Within DFT-LDA, Mg2AsF [R-3m] (at 10 GPa) is found to have a volume of 14 Å³ per atom. Within GGA-PBE, Ru2Co4NiPt [P2/m] (+1.5% biaxial strain in the (010) plane) is found to have a net moment of 1.0 μB per atom. FeCu6O4 [P42/nmc, no. 137] was studied in PBE+U, where its net moment equals 0.4 μB per atom. VTiSi [R3m, no. 160] (at 3 GPa) was studied in r2SCAN meta-GGA, where its density of states within about 0.4 eV of the Fermi level equals 0.820 states/eV per atom. A free-standing 2D crystal of WNbS2Se2 (+3% in-plane biaxial strain) was studied in GFN1-xTB (tight binding), where its density of states within about 0.2 eV of the Fermi level equals 0.871 states/eV per atom, its energy relative to the unstrained cell equals 16.06 meV/atom and its mean in-plane stress, positive in tension equals 2.453 N/m. Ta3Al5 [Pmmm] (+2.4% biaxial strain in the (010) plane) was studied in r2SCAN meta-GGA, where its density of states within about 0.2 eV of the Fermi level equals 0.428 states/eV per atom, its energy relative to the unstrained cell equals 13.30 meV/atom and its mean in-plane stress, positive in tension equals 5.465 GPa. GaInSeTe [P-6m2, no. 187] was studied in PET-OMat-S+D3(BJ) (machine-learned potential), where its volume equals 30 Å³ per atom. Within GGA-PBEsol, TiZrN2 [P4/mmm, no. 123] is found to have an energy of formation of -1.9 eV per atom. La2MgO4 [I4/mmm, no. 139] (+0.75% [110]/[001] shear strain) was studied in GGA-PBEsol, where its energy relative to the unstrained cell equals 0.191 meV/atom and its shear stress equals 0.610 GPa. As measured, NbFeO4 (P2/c) has a volume of 10.82 Å³/atom (diffraction). NbFeO4 [Cmmm, no. 65] (spin-unpolarized) was studied in GGA-PBEsol, where its volume equals 10 Å³ per atom. Sn2Pd3Au3 [Pm, no. 6] was studied in TPSS, where its density of states at the Fermi level equals 0.410 states/eV per atom. Li6BiAsO8 [P2] was studied in GGA-PBEsol, where its mean electron mass equals 0.68 electron masses. Within PBE+D3(BJ), Si5GeN8 [Cc, no. 9] (+6.75% [001]/[010] shear strain) (remark: doubtful) is found to have a hole mass (harmonic mean over directions) of 1.423 m_e. Within PBE+U, Ti2CaSrO6 [P4/mmm, no. 123] is found to have a computed band gap of 2.2 eV. SnSi6Ge7 [C2] (-1% biaxial strain in the (100) plane) was studied in GGA-PBEsol, where its energy relative to the unstrained cell equals 2.098 meV/atom and its mean in-plane stress, positive in tension equals -1.538 GPa. CdKI3 [Pm-3m, no. 221] (at 2 GPa) was studied in WC, where its density of states within about 0.2 eV of the Fermi level equals 0.314 states/eV per atom. Within MACE-MPA-0 (machine-learned potential), Al4P3As [I-42m, no. 121] (under biaxial strain of +0.5% in the (001) plane) is found to have a volume of 21 Å³ per atom. Ni3Co3Fe2 [P4mm, no. 99] (under biaxial strain of +4.5% in the (110) plane) was studied in GGA-PBEsol, where its computed band gap equals 0.0 eV. VCaGe2O7 [Ama2, no. 40] was studied in r2SCAN meta-GGA, where its largest spin moment on one atom equals 1.050 μB. Zr3HfS8 [C2/m, no. 12] was studied in r2SCAN meta-GGA, where its volume equals 20 Å³ per atom. Ni2CoFe [R3m, no. 160] was studied in r2SCAN+rVV10, where its net moment equals 1.6 μB per atom. Ru2BaP2 [I4/mmm, no. 139] was studied in revPBE, where its volume equals 20 Å³ per atom. Si7C3 [R3m] (-0.75% biaxial strain in the (0001) plane) was studied in GGA-PBE, where its computed band gap equals 0.0 eV. Pt3Cd3SnSb [Pmm2] was studied in GGA-PBE, where its density of states within about 0.2 eV of the Fermi level equals 0.309 states/eV per atom.